First-principles data

Within hybrid DFT (HSE06), a Pt_Au center (next to 12 Pd) in Pd8Au3 (C2/m) (substitution level 1/9) (remark: doubtful: the cells may differ in a second way, such as a distortion that only some of them made, so their differences needn't come from the stated change) is found to have a DOS within ~0.4 eV of EF of 0.923 states/eV per atom. Ag2In5 (I4/mmm) was studied in DFT (LDA), where its DOS within ~0.4 eV of EF equals 0.397 states/eV per atom. YMn6Ge6 (P6/mmm) was studied in PBEsol+SOC, where its DOS within ~0.4 eV of EF equals 0.567 states/eV per atom, its maximum spin magnetic moment on a single atom equals 2.065 μ_B and its highest atom-resolved orbital moment mL in absolute value equals 0.032 μ_B. When it is measured, the ordered moment is 1.98 μB (for Mn, 2 K, neutron diffraction). A neutral C_i center in WPtAl (I-4m2) (supercell size: 24 atoms) was studied in hybrid DFT (HSE06), where its DOS within ~0.4 eV of EF equals 0.368 states/eV per atom. A Co_Pt center in L12 TiPt3 (substitution level 1/24) was studied in HSE03, where its DOS within ~0.4 eV of EF equals 0.340 states/eV per atom. Pt substituting for Ni (site 2 of 5) in Co2PdNi5 (R3m) (20% Pt) was studied in DFT-PBEsol, where its DOS within ~0.4 eV of EF equals 1.311 states/eV per atom, its spin polarization around the Fermi energy equals -61.57 %, its net magnetic moment of the simulation cell (spin only) equals 6.456 μ_B and its maximum spin magnetic moment on a single atom equals 1.786 μ_B. Within HISS, an Ag_Ir center in IrAl6Si2 (P31m) (substitution level 1/6) (remark: doubtful) is found to have a DOS within ~0.4 eV of EF of 0.208 states/eV per atom. Within DFT (r2SCAN), a neutral Sc_i center in Sc7P3 (P6_3mc) (supercell size: 40 atoms) is found to have a DOS within ~0.4 eV of EF of 0.856 states/eV per atom. Within hybrid DFT (HSE06), VMo2TaS8 (Pmm2) is found to have a DOS within ~0.4 eV of EF of 0.304 states/eV per atom. Within vdW-DF3-opt1, a Ge_Bi center (11-fold site) in a sheet of CuBi (substitution level 1/16) is found to have a DOS within ~0.4 eV of EF of 0.342 states/eV per atom. Ca2TiPd3Sb4 (C222) was studied in DFT (r2SCAN), where its DOS within ~0.4 eV of EF equals 0.380 states/eV per atom, its spin polarization around the Fermi energy equals 23.75 % and its maximum spin magnetic moment on a single atom equals 0.530 μ_B. Cu substituting for Au in Sr8RhAu2 (C2/m) (1 in 6) was studied in DFT (r2SCAN), where its DOS within ~0.4 eV of EF equals 0.669 states/eV per atom. Within DFT (r2SCAN), BaCu2AgIn (I4mm) is found to have a DOS within ~0.4 eV of EF of 0.445 states/eV per atom. Within hybrid DFT (HSE06), a Cd_Bi center (8-fold site) in CaRhBi2 (P4/nmm) (substitution level 1/16) is found to have a DOS within ~0.4 eV of EF of 0.467 states/eV per atom. Within DFT (LDA), a Ge_Sn center (site 3 of 3) in Ca2AgZn3Sn4 (C222) (substitution level 1/12) is found to have a DOS within ~0.4 eV of EF of 0.247 states/eV per atom. Within DFT-PBEsol, a neutral Ti-on-Ni antisite (site 1 of 4) in Ti3MoNi4Si4 (Pm) (24-atom cell) is found to have a DOS within ~0.4 eV of EF of 0.661 states/eV per atom. A neutral Ti_Hf center in HfTi6Sn4 (R-3m) (supercell size: 44 atoms) was studied in DFT (r2SCAN), where its DOS within ~0.4 eV of EF equals 0.964 states/eV per atom. Within DFT (r2SCAN), Ti10VSb5 (C2) is found to have a DOS within ~0.4 eV of EF of 0.897 states/eV per atom. A C_B center in TbRh3B2 (P6/mmm) (substitution level 1/12) was studied in DFT-PBEsol, where its DOS within ~0.4 eV of EF equals 1.276 states/eV per atom, its spin polarization around the Fermi energy equals -70.09 %, its net magnetic moment of the simulation cell (spin only) equals 35.74 μ_B and its maximum spin magnetic moment on a single atom equals 5.894 μ_B. A Li_Ag center in Ca4Ag2ZnGa (R-3m) (substitution level 1/8) was studied in DFT-PBEsol, where its DOS within ~0.4 eV of EF equals 0.649 states/eV per atom. Within hybrid DFT (HSE06), a neutral v_N center (site 1 of 3) in In5N3P2 (R3m) (supercell size: 30 atoms) is found to have a DOS within ~0.4 eV of EF of 0.123 states/eV per atom. Within rVV10, a two-dimensional structure of VSnSe4 is found to have a DOS within ~0.4 eV of EF of 0.473 states/eV per atom, a spin polarization around the Fermi energy of 39.84 % and a maximum spin magnetic moment on a single atom of 1.156 μ_B. Within DFT (LDA), a neutral C_i center in PdNi3Ga3Al (R3) (supercell size: 32 atoms) is found to have a DOS within ~0.4 eV of EF of 0.262 states/eV per atom. A neutral Cu_Zn center (site 1 of 2) in AgCuZn2 (I-4m2) (supercell size: 36 atoms) was studied in DFT-PBEsol, where its DOS within ~0.4 eV of EF equals 0.244 states/eV per atom.